Computed values

GAM run on SrPb4S5 (Immm) finished: calculated band gap = 1.41 eV
DFT-LDA run on C54 RuAl2 finished: lowest optical phonon at the zone centre (negative if imaginary) = 134.9 cm⁻¹
GGA-PBEsol run on Fe3Ge (Fm-3m), +2.4% uniaxial strain along [111] finished: net moment = 1.29 μB/atom; vs experiment: unstrained Fe3Ge (Fm-3m): saturation moment per atom 1.323 μB (saturation magnetisation)
vdW-DF2 run on trigonal Co2AlGe2 (P-3m1) finished: bulk modulus = 102 GPa
GGA-PBEsol run on orthorhombic KAuSe (Cmcm) finished: energy of formation = -0.67 eV/atom
r²SCAN+D3(BJ)-ATM run on rhombohedral Be3ZnSeTe3 (R3m) finished: energy of formation = -0.52 eV/atom
GGA-PBEsol run on orthorhombic NbMo2Ir (Ama2) finished: bulk modulus = 280 GPa
GGA-PBEsol run on monoclinic Ba3SrMg2S6 (Cm) finished: lowest optical phonon at the zone centre (negative if imaginary) = 59.38 cm⁻¹, mean electronic relative permittivity = 5.281, long-wavelength refractive index (mean over directions) = 2.298
PBEsol+DMFT run on orthorhombic V2TiWS8 (Pmm2) finished: largest lasting moment of a d shell in the paramagnet = 0.677 μB, largest instantaneous moment of a d shell = 1.839 μB, mass enhancement of the quasiparticles = 1.496
PET-OMAD-S (machine-learned potential) run on hexagonal IrGe (P63/mmc) finished: shear modulus (Hill average) = 55.67 GPa, Young's modulus (Hill average) = 152.8 GPa, elastic constant C11 = 219.9 GPa, elastic constant C12 = 185.4 GPa, elastic constant C13 = 148.4 GPa, elastic constant C33 = 426.1 GPa
HSEsol run on tetragonal Rb5AuO2Te (P4/mmm) finished: calculated smallest direct gap = 2.450 eV
DFT-LDA run on monoclinic Hg2Br3I (Cm), external pressure of 1 GPa (remark: doubtful: it relaxed to a cell whose proportions differ from the given one's by over 8%; without LO-TO splitting) finished: top optical phonon = 151 cm-1
PET-OMat-S (machine-learned potential) run on Ti3RuNiCu (P4mm) finished: volume = 14.3 Å³/atom
GGA-PBEsol run on tetragonal ThNBr (P4/nmm), biaxial ε∥ = -1.5%, (001) plane (remark: doubtful: it relaxed to a cell whose proportions differ from the given one's by over 8%) finished: lowest optical phonon at the zone centre (negative if imaginary) = 80.14 cm⁻¹
r²SCAN+D3(BJ) run on monoclinic VSnS3Se (Pm) (remark: without LO-TO splitting) finished: top optical phonon = 332 cm-1
HSE06+D3 run on SiSSe (C2/m), -4.5% biaxial strain in the (001) plane (remark: doubtful: two programs disagree under rVV10) finished: lattice constant c = 5.739 Å